Calculated properties

Ni2Se3S [Cm]
functional: BEEF-vdW
computed bandgap energy: 0.0 eV

monoclinic HgN3 [P2_1/c], at 0.5 GPa
functional: optB88-vdW
computed bandgap energy: 2.4 eV

monoclinic Ba2CaMgCd2P2As2 [Cm]
functional: HSE06
computed bandgap energy: 1.4 eV

rhombohedral BaBi2Al2O7 [R32]
functional: HSE06
computed bandgap energy: 4.6 eV

monoclinic MnFe4 [C2/m]
functional: PBEsol
computed bandgap energy: 0.0 eV

beta1-Ni3Si, -2% biaxial strain in the (110) plane
functional: r2SCAN
computed bandgap energy: 0.0 eV
observed: unstrained Ni3Si (Pm-3m): band gap = 0 eV (metallic, no gap)

Ti3Co2PtSi3 [Cm], +1% uniaxial strain along [001]
functional: r2SCAN
computed bandgap energy: 0.0 eV

tetragonal Na4TeO5 [I4], +0.5% biaxial strain in the (110) plane
functional: PBEsol
computed bandgap energy: 1.7 eV

triclinic V3Se4 [P-1]
functional: LDA
computed bandgap energy: 0.0 eV

Cs2KYBr6 [Fm-3m], +3.6% biaxial strain in the (001) plane, other dimensions held
functional: r2SCAN-L
computed bandgap energy: 4.6 eV

trigonal Mn6CAs2 [P-31m], at 10 GPa
functional: HSE06
computed bandgap energy: 0.0 eV

monoclinic AgCu2Al5 [Cm]
functional: HSE06
computed bandgap energy: 0.0 eV

tetragonal CdZrN2 [I4_1/amd]
functional: HSEsol
computed bandgap energy: 1.5 eV

triclinic C10H8Cl2AgI2N2 [P-1], -3.6% biaxial strain in the (001) plane
functional: HSE06+D3(BJ)
computed bandgap energy: 0.0 eV

trigonal MgZn5S5Se [P3m1]
functional: HSEsol
computed bandgap energy: 2.6 eV

tetragonal La2Hf2O5Se2 [I4/mmm]
functional: HSE06
computed bandgap energy: 2.8 eV

monoclinic YScN2 [C2/m], -3% uniaxial strain along [010]
functional: HSE06
computed bandgap energy: 0.9 eV

stannite Cu2CdSiTe4, -1.2% biaxial strain in the (110) plane
functional: HSE06
computed bandgap energy: 1.2 eV

MgLu2B6 [P6/mmm], P6/mmm order with 67% unlike pairs
functional: HSE06
computed bandgap energy: 0.0 eV

tetragonal BaCdPt [P4/nmm]
functional: LDA
computed bandgap energy: 0.0 eV

hexagonal InGaO3 [P6_3/mmc], +0.75% shear strain between [1-100] and [0001]
functional: r2SCAN
computed bandgap energy: 2.2 eV
observed: unstrained InGaO3 (β-Ga2O3 type, C2/m): band gap = 3.3 eV (approximate)

tetragonal TiNbSn2As2 [P4mm]
functional: AM05
computed bandgap energy: 0.0 eV

B2 InTe
functional: LDA
computed bandgap energy: 0.0 eV
observed: InTe (tetragonal TlSe-type, I4/mcm): band gap = 0.4 eV (77 K, scanning tunnelling spectroscopy)

cubic CsRbV2N4 [F-43m], -1.2% biaxial strain in the (001) plane
functional: MS-PBEl
computed bandgap energy: 0.7 eV

LaInZnTeSe2 [Pm]
functional: HSE06
computed bandgap energy: 1.4 eV

rhombohedral AlBi2Se4 [R-3m]
functional: HSE06
computed bandgap energy: 0.0 eV

tetragonal SnSiSe [P4/nmm]
functional: PBEsol
computed bandgap energy: 0.0 eV

Cd3Sn3S4Se2 [C2/m]
functional: r2SCAN
computed bandgap energy: 0.3 eV

triclinic Al2SSeTe [P1]
functional: r2SCAN50
computed bandgap energy: 4.5 eV

orthorhombic C4H16Cl6N2Pt [Immm], -2.4% uniaxial strain along [100], other dimensions held
functional: r2SCAN+rVV10
computed bandgap energy: 2.4 eV

NbAs2 [C2/m], +2.4% biaxial strain in the (001) plane
functional: HSE06
computed bandgap energy: 0.0 eV
observed: unstrained NbAs2 (C2/m): band gap = 0 eV (a metal, no gap)

triclinic CuInSnTeSe3 [P1], -1.2% uniaxial strain along [010]
functional: HSE06
computed bandgap energy: 1.2 eV